First-principles data

cubic double perovskite strontium nickel tungstate by AM05 => maximum site-projected spin moment 1.579 μB [expt.: Sr2NiWO6 (I4/m): ordered moment 1.9 μB (for Ni, give or take 0.2, at 1.5 K, by neutron diffraction, on a powder)]
Na4CrF7 (F-43m) by r2SCAN meta-GGA => maximum site-projected spin moment 2.880 μB
TaV3O8 (Cmmm) by HSE03 => maximum site-projected spin moment 1.127 μB
NiZnTi2O6 (R3) by WC => maximum site-projected spin moment 1.496 μB
hetaerolite (zinc manganite), ε_[001] = -2.4%, uniaxial by DFT (PBE) (remark: not the ground state) => maximum site-projected spin moment 3.828 μB
Na2Cr3GaO8 (C2/c) by PBE+U => maximum site-projected spin moment 2.980 μB
ZrCoSb (F-43m), cell parameters taken from ZrCoBi by DFT (PBEsol) => maximum site-projected spin moment 0.000 μB
LuCuNiO4 (C2/c) by PBE+U => maximum site-projected spin moment 1.750 μB
Na2LiNiO3 (P4_2/mnm) by PBE+U => maximum site-projected spin moment 1.060 μB
Mn3SnAs4O16 (Pm) by PBE+U => maximum site-projected spin moment 4.590 μB
EuNi2As2 (I4/mmm) by PW91 => maximum site-projected spin moment 6.626 μB
CaMn2Sb2 (P-3m1), (0001) biaxial strain, ε = -2.4% by r2SCAN meta-GGA => maximum site-projected spin moment 4.186 μB [expt.: unstrained CaMn2Sb2 (trigonal CaAl2Si2-type, P-3m1): ordered moment 2.8 μB (for Mn, neutron diffraction)]
Nb3VO8 (Cmmm), -3% uniaxial strain along [010], other dimensions held by DFT (PBEsol) (remark: not the ground state; doubtful: the result may have an error that comes from the set-up or the analysis) => maximum site-projected spin moment 1.346 μB
K2MnSn2O6 (C2221) by PBE+U => maximum site-projected spin moment 4.570 μB
tetragonal PbVO3 by SCAN => maximum site-projected spin moment 0.987 μB
Ba2LaRuO6 (R-3), P = 1.5 GPa by DFT (PBE) => maximum site-projected spin moment 1.984 μB [expt.: Ba2LaRuO6 (P-1) at ambient pressure: ordered moment 1.96 μB (powder, for Ru, neutron diffraction)]
TaFePt (P-62m) by DFT (PBE) => maximum site-projected spin moment 2.350 μB
Cr2TeO6 (P4_2/mnm), (001) biaxial strain, ε = -0.75% by LDA+U (remark: not the ground state) => maximum site-projected spin moment 2.812 μB [expt.: unstrained Cr2TeO6 (P42/mnm): ordered moment 2.45 μB (for Cr, 4.2 K)]
Cs2V2O5F2 (C2/c) by PBE+U => maximum site-projected spin moment 0.000 μB
Ni4SiAs8 (I41/a) by DFT (PBE) => maximum site-projected spin moment 0.000 μB
Zn2NiO3 (P-3m1), -3% biaxial strain in the (0001) plane by r2SCAN+rVV10 => maximum site-projected spin moment 1.622 μB, strain energy 18.96 meV per atom, mean in-plane stress σ_∥ (positive = tensile) -11.05 GPa
Cd2CrMnF10 (P21/c) by r2SCAN meta-GGA => maximum site-projected spin moment 3.750 μB
Cu4GaNbO8 (I-4m2) by HSEsol => maximum site-projected spin moment 0.727 μB
EuRu8Zn3 (I4_1/amd) by PBE+U => maximum site-projected spin moment 6.630 μB